First-principles data

## rhombohedral Al2GaPt4Y [R-3m], substitutional lead impurity at the gallium site (Pb_Ga), 1 in 4
SCAN+rVV10 results
remark: doubtful: it includes the strain energy of another functional's geometry
energy of substitution: 3.56 eV

## CoPt3, (111) film, about 11 Å thick, with Ti for the outermost Co
HSE03 results
work function Φ: 5.29 eV

## Ba2PI [R-3m], (11-20) surface, 4.7 Å film
HSE12+SOC results
computed min. direct gap: 2.199 eV

## MgCoF5 [C2/c], neutral F vacancy (site 3 of 3), 28-atom cell
DFT-PBEsol results
remark: not the ground state
total magnetization of the cell: 15 μB
largest atomic spin magnetic moment: 2.974 μB

## tetragonal Co3Ru3WTi [P4mm], neutral cobalt monovacancy (V_Co) (next to 4 Co, 4 Ru and 4 W), 32-atom cell, from the pure elements
DFT-PBEsol results
E_f: 2.49 eV

## tetragonal Ni5Fe2Cr [I4/mmm], neutral iron antisite on the chromium site (Fe_Cr), 32-atom cell
DFT-PBEsol results
remark: doubtful
N(E) within ~0.4 eV of E_F: 0.971 states/eV per atom
spin polarization near E_F: -50.00 %
total magnetization of the cell: 27.27 μB
largest atomic spin magnetic moment: 2.643 μB

## MgPd2Ga [Fm-3m], Al substituting for Mg, 1 in 8
optPBE-vdW results
energy of substitution: -0.05 eV

## (100) tetragonal RhTa8 surface [I4/mmm], 9.7 Å film
DFT-HSE06 results
remark: doubtful: it includes the strain energy of another functional's geometry
surface energy σ: 3.24 J/m^2

## monoclinic Sn2GeSi [Cm], neutral silicon monovacancy (V_Si) (site 3 of 3), 24-atom cell
HISS results
N(E) within ~0.4 eV of E_F: 0.138 states/eV per atom

## tetragonal CuAu2Ti [P4/mmm]
PBEsol+DMFT results
largest long-lived d-shell local moment in the paramagnetic state: 0.461 μB
largest instantaneous d-shell magnetic moment: 1.681 μB

## orthorhombic Al4AgAu3Sr2 [C222], substitutional zinc impurity at the aluminum site (Zn_Al) (site 3 of 3), 1 in 12
DFT-r2SCAN results
unit-cell parameter a: 6.297 Å
lattice parameter b: 6.304 Å
c-axis length: 10.73 Å
average bond length at the dopant site (5 nearest neighbors): 2.653 Å
relative change in volume per atom: -0.025 %

## orthorhombic Ni2Pd4Ge2Si [Amm2], neutral silicon monovacancy (V_Si), 36-atom cell
DFT-r2SCAN results
N(E) within ~0.4 eV of E_F: 0.390 states/eV per atom

## (11-20) trigonal Ga3BN2P2 surface [P3m1], 8.3 Å film
DFT-HSE06 results
computed electronic band gap: 1.57 eV

## MnKF3, (100)-oriented slab, about 9 Å thick, with Cl for the outermost F
DFT-PBEsol results
average nearest-neighbor distance: 2.227 Å
thickness d from the bottommost to the topmost atom: 9.230 Å
minimum distance d_min from a substitution site to any atom in the rest of the slab: 2.280 Å

## monoclinic InAl3Ga4As4Sb4 [Cm]
DFT-r2SCAN results
atomic volume: 27.2 A^3/atom

## trigonal VHf6As2 [P31m], substitutional tantalum impurity at the hafnium site (Ta_Hf) (12-fold site), 1 in 18
r2SCAN+SOC results
N(E) within ~0.4 eV of E_F: 0.695 states/eV per atom

## orthorhombic Al2Ca2O5 [Ima2]
DD-RSH-CAM results
computed largest gap near E_F: 7.208 eV
computed energy gap between occupied and unoccupied states: 7.208 eV

## PbO [Pnma], sheet, 1 layer
DFT-HSE06 results
electron affinity (EA): 1.97 eV

## (010) orthorhombic TeSe surface [P212121], 6.6 Å film
HSEsol results
computed electronic band gap: 0.97 eV
lab value: bulk Se0.5Te0.5 (alloy, P3121): optical gap 0.75 eV (approximate, nominal composition, optical absorption)

## trigonal Al2CrHf3C2 [P3m1], substitutional silicon impurity at the carbon site (Si_C) (next to 3 Cr and 3 Hf), 1 in 8
PBEsol+DMFT results
largest long-lived d-shell local moment in the paramagnetic state: 1.361 μB
largest instantaneous d-shell magnetic moment: 2.473 μB

## Sr2YO3 [C2/m]
DFT-HSE06 results
atomic volume: 15.7 A^3/atom

## tetragonal GaIn2N3 [P-4m2], neutral indium monovacancy (V_In) (site 2 of 3), 48-atom cell, from the pure elements
DFT-PBEsol results
E_f: 6.26 eV

## hexagonal La2O3 [P-3m1], Si substituting for O (6-fold site), 1 in 18
DFT-HSE06 results
energy of substitution: 8.66 eV

## monoclinic In2AsSb [Pm]
TM results
computed energy gap between occupied and unoccupied states: 0.000 eV

## monoclinic Al2Ga2Mn3 [C2/m]
N12 results
N(E) within ~0.2 eV of E_F: 0.607 states/eV per atom
spin polarization near E_F: -21.95 %
largest atomic spin magnetic moment: 2.484 μB

## (111) cubic RhCa8 surface [Fm-3m], 6.4 Å film
DFT-r2SCAN results
average nearest-neighbor distance: 2.969 Å
vertical distance between the film's topmost and bottommost nuclei: 3.058 Å
minimum distance between any two atoms: 2.731 Å

## rhombohedral Al3DyB4O12 [R32]
PBEsol+U results
largest atomic spin magnetic moment: 4.862 μB

## (001) cubic MgS2 surface [Pa-3], 9.1 Å film
DFT-HSE06 results
surface energy σ: 0.42 J/m^2

## rhombohedral HfPbO3 [R3c], substitutional aluminum impurity at the lead site (Al_Pb), 1 in 6
RS-DDH results
computed largest gap near E_F: 2.284 eV
computed energy gap between occupied and unoccupied states: 1.408 eV
total magnetization of the cell: 1 μB
largest atomic spin magnetic moment: 0.245 μB
lab value: undoped HfPbO3 (perovskite, Pbam): band gap 3.4 eV (optical measurement)

## (010) monoclinic In3BiSe6 surface [P21/m], 4.1 Å film
DFT-HSE06 results
electron affinity (EA): 3.92 eV

## (100) tetragonal GaIn4P5 surface [I-4], 9.1 Å film
r2SCAN+D3(BJ)-ATM results
electron affinity (EA): 3.41 eV

## tetragonal CdPd5P [P4/mmm], neutral palladium antisite on the cadmium site (Pd_Cd), 28-atom cell
DFT-HSE06 results
N(E) within ~0.4 eV of E_F: 0.327 states/eV per atom